Computed values

Formula  Symmetry  Case  Method  Volume [Å³/atom]  experimental value
ZrTe2  R-3m  at 3 GPa  r2SCAN+D3(BJ)  29.2  -
Li4ZrS4  I-42m  -  PBEsol+SOC  21.4  -
Al1 Mo1 Pt6  P4/mmm  -  PET-OMAD-S (machine-learned potential)  14.8  -
delafossite PdCoO2  R-3m  under 7.5 GPa  r²SCAN  9.9  -
Al1 C1 N1 Si1  P3m1  uniaxial [11-20] strain of -2.4%  LDA  10.1  -
ordered Ge0.25Si0.75  I-42d  uniaxial [100] strain of +3%  Tersoff (force field)  20.9  -
Sc2SeTe2  R-3m  -  rVV10  28.0  -
Mn1 V1 Zr2  R-3m  -  SevenNet-l3i5 (machine-learned potential)  17.9  -
Ca2Rh3As  R-3m  -  SevenNet-l3i5 (machine-learned potential)  18.2  -
Ir1 Ru3  Cmmm  -  vdW-DF3-opt2  13.8  -
tetragonal barium molybdate  -  -  PBEsol  16.3  volume 16.67 Å³/atom (298 K, diffraction)
As1 Ga3 Sb2  P3m1  -  GAM  29.3  -
Au1 Cu2 Mg1  P4/mmm  -  PBEsol  14.2  -
As1 Li1 Sr1  P63/mmc  -  optB88-vdW  24.0  As1 Li1 Sr1 (Pnma): volume 23.13 Å³/atom (295 K, diffraction)
C1 N1 Rb1  Pmmn  -  HSE06  26.9  -
Al4 As1 P2 Sb1  R3m  -  PET-OMat-S (machine-learned potential)  23.6  -
Hf1 Zn5  Cmmm  -  r²SCAN  15.4  -
TaWS2Se2  P3m1  -  HSE06+D3(BJ)  18.6  -
ZrZnGa2  P4/mmm  at 1.5 GPa  HSE06  16.5  -
rock salt scandium monosulfide  Fm-3m  uniaxial [001] strain of -2.25%  PET-MAD-S 1.6 (machine-learned potential)  17.4  unstrained ScS (Fm-3m): volume 17.23 Å³/atom (diffraction)
Au1 Ca2 Mg3  R-3m  -  optPBE-vdW  25.2  -
ordered SnS1.75Se0.25  R3m  -  PBEsol  23.6  -
C2 Ga1 Ni1 Ti4  P-6m2  -  HSE06  12.8  -
Al3 Ca2  Immm  -  r²SCAN  24.5  -
In1 Mg1 Pt2  I4/mmm  -  SCAN+rVV10  15.9  -
Br2 Cl4 Pd1 Se2  P-1  under 4 GPa  PET-OMAD-S+D3(BJ) (machine-learned potential)  21.6  -
BaSr2MgTe4  P2/m  -  PBEsol  35.2  -
Cu3 Ir2 Pt1  P-6m2  +0.75% equibiaxial strain in (0001)  PBEsol  13.3  -
Al1 As3 In3 Sb1  Pmm2  under 1.5 GPa  LDA  26.9  -
LuSi2NbO8  I-4m2  -  PET-OMAD-S (machine-learned potential)  10.9  -
YScO3 (yttrium scandate)  Imma  under 10 GPa  SevenNet-0+D3(BJ) (machine-learned potential)  11.9  -
YSc2S3  P-3m1  -  HSE06  18.5  -